Simulation summary

In the lab, CuTe (Pmmn) shows a formation enthalpy of -23.19 kJ/mol (powder, 298 K, high-speed emf). With DFT-PBEsol, we obtain for copper monotelluride (CuTe) in P4₂/mnm, tetragonal an E_f of 0.03 eV atom⁻¹.